At the evGW0 level, zincblende boron arsenide shows a calculated band gap of 2.0 eV. In the lab, it shows a band gap of 1.83 eV (zincblende, single crystal, UV-Vis transmission).
At the G₀W₀@r²SCAN level, Li2SiAs2 (P2_12_12_1) (start: r²SCAN) shows a least direct gap by G0W0 from r2SCAN of 2.31 eV and an excess of the least direct gap over the band gap by G0W0 from r2SCAN of 0.00 eV.
According to HSEsol, the cesium gallium hydride Cs2GaH3 (Cmcm) has a formation energy of -0.2 eV/atom.
According to HSE06, Li3TcO4 (I-42m) has a calculated band gap of 2.9 eV.
According to r²SCAN+rVV10, RbMn2AlO6 (P-31c) has a volume of 14 Å³/atom.
At the r²SCAN+rVV10 level, GdNiCuZnGa2 (Cmcm) (remark: the magnetic order is undecided) shows a largest atomic moment of 7.10 μB, a magnetisation of 0.90 T, a size of the spin polarisation at Fermi level of 1 % and a lead of parallel spins over the best other order of 0.8 meV per magnetic atom.
At the HSEsol level, LiBeSb (P63mc) shows a formation energy of -0.4 eV/atom.
At the HSE06 level, HgZn(SCN)4 (I-4) shows a calculated least direct gap of 3.94 eV.
At the r²SCAN level, the manganese iron selenide MnFe2Se4 (I222) shows a formation energy of -0.5 eV/atom.
At the r²SCAN level, La2Zn9Al8 (R-3m) shows a density of 5.50 g/cm³, a cohesive energy of 2.84 eV/atom and a states at Fermi level of 0.414 per eV per atom.
At the r²SCAN+rVV10 level, the potassium titanium bromide KTiBr3 (Pnma) shows a net magnetic moment of 0.0 μB/atom.
At the a test of r²SCAN+U's magnetic order (no splitting calculated) level, FeCrO4 (iron(II) chromate) (I4_1md) shows a mean altermagnetic splitting in HSE06 of 0.000 eV.